Calculated properties

According to PET-OMAD-S (machine-learned potential), Mg3N2O8 (No. 14) (uniaxially strained by +1% along [001]) has an E_strain of 0.366 meV/atom and a uniaxial stress (tension positive) of 1.089 GPa.
At the DFT (PBEsol) level, Si2GeO6 (C2) (+2.4% biaxial strain in the (001) plane) shows an E_strain of 2.923 meV/atom and an average in-plane normal stress (+ tensile, − compressive) of 1.681 GPa.
At the PET-MAD-S 1.6+D3(BJ) (machine-learned potential) level, beta-Ge3N4 (uniaxially strained by +0.5% along [1-100]) shows an average volume per atom of 12.2 Å^3/atom.
According to r2SCAN meta-GGA, SnSi2Ge3 (No. 44) (uniaxially strained by +1% along [001]) has a calculated lowest direct bandgap of 0.819 eV.
At the WC level, Pd3AgCu2Sn2 (No. 6) ((001) in-plane biaxial strain of +1.6%, no out-of-plane cell relaxation) shows a calculated energy band gap of 0.00 eV.
According to DFT-LDA, TiNbAlC (No. 164) (uniaxially strained by +2.4% along [1-100]) (remark: doubtful: the k-mesh, or the interpolation on it, may be too coarse) has an average DOS within approximately ±0.2 eV of the Fermi level of 0.309 states/eV per atom.
At the DFT (PBEsol) level, TaNbC2 (No. 166) (at 6 GPa) shows a min. optical phonon freq. at Γ (imag. as negative) of 116.9 cm-1.
According to DFT (PBEsol), BaCa2S3 (No. 164) has a calculated lowest direct bandgap of 2.404 eV.
At the DFT (PBEsol) level, an isolated sheet of AuBr shows a mean distance to the closest neighbouring atom of 2.771 angstrom, a thickness between the outermost atoms of 4.280 angstrom, a unit-cell edge length a of 4.115 angstrom and an average distance from the Au site to its 7 nearest neighbors of 2.783 angstrom.
According to DFT-LDA, an isolated sheet of Sb4Se3Te3 (ε_biax = +3% in plane) has a conduction band minimum below the vacuum level of 5.25 eV.
At the r2SCAN meta-GGA level, Cd5HgS6 (No. 8) shows a conduction-band effective mass of 0.13 mₑ.
In the lab, BaAlBO3F2 (P-62c) shows a = 4.888, c = 9.403 Å (single crystal, 296 K, single-crystal X-ray diffraction). At the r2SCAN meta-GGA level, BaAlBO3F2 (No. 190) shows a unit-cell edge length a of 4.888 angstrom, a lattice parameter c of 9.345 angstrom, a theoretical density of 4.484 g/cm^3, a mean distance to the closest neighbouring atom of 1.729 angstrom, a smallest first-neighbour distance of oxygen of 1.374 angstrom and a longest center-to-vertex distance in the O coordination polyhedron of 1.374 angstrom.
At the DFT (PBE) level, Hg2PF (R3m) shows an average volume per atom of 24.9 Å^3/atom.
At the HSE06 hybrid DFT level, B3PAsSb (No. 156) shows a calculated lowest direct bandgap of 2.117 eV.
According to RPBE, PdNiGeSi (Pm) has an average DOS within approximately ±0.2 eV of the Fermi level of 0.293 states/eV per atom.
At the SevenNet-l3i5 (machine-learned potential) level, CeLaTa2S2 (P4mm) shows a single-crystal elastic constant C11 of 117.2 GPa, a single-crystal elastic constant C12 of 105.4 GPa, a single-crystal elastic constant C13 of 56.13 GPa, a single-crystal elastic constant C33 of 93.59 GPa and a single-crystal elastic constant C44 of -42.23 GPa.